## GaAl2As3 (space group #119), +1% biaxial strain in the (001) plane
PBE results
length of lattice vector a: 4.103 Å
lattice constant c: 17.02 Å
ρ: 4.040 g/cm^3
⟨d_NN⟩: 2.491 Å
shortest Al–neighbor distance in the first coordination shell: 2.489 Å
maximum first-shell bond length around aluminum: 2.492 Å

## MgZnSSe (space group #156), at 6 GPa
r2SCAN results
length of lattice vector a: 3.887 Å
lattice constant c: 12.79 Å
ρ: 3.982 g/cm^3
⟨d_NN⟩: 2.349 Å
shortest Zn–neighbor distance in the first coordination shell: 2.278 Å
maximum first-shell bond length around zinc: 2.394 Å

## perovskite-type RbNbO3 (space group #38)
PBEsol results
length of lattice vector a: 3.985 Å
cell parameter along the b axis: 5.793 Å
lattice constant c: 5.820 Å
ρ: 5.595 g/cm^3
maximum first-shell bond length around oxygen: 2.005 Å
observed: a = 3.994, b = 5.822, c = 5.865 Å (orthorhombic perovskite, single crystal, 293 K, single-crystal XRD, on the paper's own axes)

## ordered Sn0.5Si0.5O2 (space group #65), at 3 GPa
PBEsol results
length of lattice vector a: 6.246 Å
cell parameter along the b axis: 6.401 Å
lattice constant c: 2.946 Å
ρ: 5.944 g/cm^3
⟨d_NN⟩: 1.829 Å
mean distance d_avg of the 6 nearest atoms from the Sn site: 2.033 Å

## PtCuGe2 (space group #58)
PBEsol results
length of lattice vector a: 5.133 Å
cell parameter along the b axis: 6.409 Å
lattice constant c: 3.887 Å
ρ: 10.49 g/cm^3
⟨d_NN⟩: 2.493 Å

## MgPb2O3 (space group #99)
rev-vdW-DF2 results
length of lattice vector a: 4.008 Å
lattice constant c: 13.67 Å
ρ: 7.361 g/cm^3
⟨d_NN⟩: 2.183 Å

## Hf2Zr3O10 (space group I4/mmm), +2.25% biaxial strain in the (001) plane
PBE results
length of lattice vector a: 3.687 Å
lattice constant c: 25.32 Å
ρ: 7.630 g/cm^3
⟨d_NN⟩: 2.233 Å
shortest O–neighbor distance in the first coordination shell: 2.230 Å
maximum first-shell bond length around oxygen: 2.241 Å

## La2NiSiO6 (space group #2)
PBE results
length of lattice vector a: 5.406 Å
cell parameter along the b axis: 5.412 Å
lattice constant c: 5.438 Å
ρ: 6.737 g/cm^3
⟨d_NN⟩: 1.961 Å

## Sn3Ge3Si4 (space group Imm2)
PBE results
length of lattice vector a: 4.142 Å
cell parameter along the b axis: 4.172 Å
lattice constant c: 29.76 Å
ρ: 4.433 g/cm^3
⟨d_NN⟩: 2.512 Å
shortest Ge–neighbor distance in the first coordination shell: 2.468 Å

## VPtTe4 (space group #12), -1.5% uniaxial strain along [001]
PBE+D3(BJ) results
length of lattice vector a: 13.13 Å
cell parameter along the b axis: 3.833 Å
lattice constant c: 6.762 Å
ρ: 8.554 g/cm^3
⟨d_NN⟩: 2.691 Å
shortest Te–neighbor distance in the first coordination shell: 2.685 Å

## ScCuOTe (space group Pmm2)
PBE results
length of lattice vector a: 3.961 Å
cell parameter along the b axis: 4.099 Å
lattice constant c: 4.569 Å
ρ: 5.644 g/cm^3
⟨d_NN⟩: 2.204 Å

## ordered In0.2Al0.8Sb (space group #160), at 3 GPa
r2SCAN results
length of lattice vector a: 4.352 Å
lattice constant c: 53.24 Å
ρ: 4.743 g/cm^3
⟨d_NN⟩: 2.643 Å
shortest In–neighbor distance in the first coordination shell: 2.730 Å
maximum first-shell bond length around indium: 2.776 Å

## TiSn3S7Te (space group R3m), +1.5% biaxial strain in the (0001) plane
PBE results
length of lattice vector a: 7.799 Å
lattice constant c: 17.33 Å
ρ: 4.125 g/cm^3
⟨d_NN⟩: 2.556 Å
shortest Te–neighbor distance in the first coordination shell: 2.938 Å
maximum first-shell bond length around tellurium: 2.938 Å

## brucite-type H2NiO2
rev-vdW-DF2 results
length of lattice vector a: 3.143 Å
lattice constant c: 4.445 Å
ρ: 4.049 g/cm^3
⟨d_NN⟩: 1.198 Å
observed: a = 3.123, c = 4.604 Å (CdI2 type), density 3.97 g/cm³ (β)

## Sn5SSeTe3 (space group I4mm), +2% biaxial strain in the (110) plane
PBE results
length of lattice vector a: 4.470 Å
lattice constant c: 32.00 Å
ρ: 5.651 g/cm^3
⟨d_NN⟩: 2.919 Å
shortest Se–neighbor distance in the first coordination shell: 2.790 Å
maximum first-shell bond length around selenium: 3.477 Å

## orthorhombic PtSi (space group #62), -1% biaxial strain in the (001) plane
PBE results
length of lattice vector a: 5.600 Å
cell parameter along the b axis: 3.599 Å
lattice constant c: 6.036 Å
ρ: 12.19 g/cm^3
⟨d_NN⟩: 2.434 Å
shortest Si–neighbor distance in the first coordination shell: 2.434 Å
observed: PtSi (oP8, Pnma): a = 5.93 Å (on the paper's own axes); unstrained PtSi (Pnma): density 12.4 g/cm³ (300 K)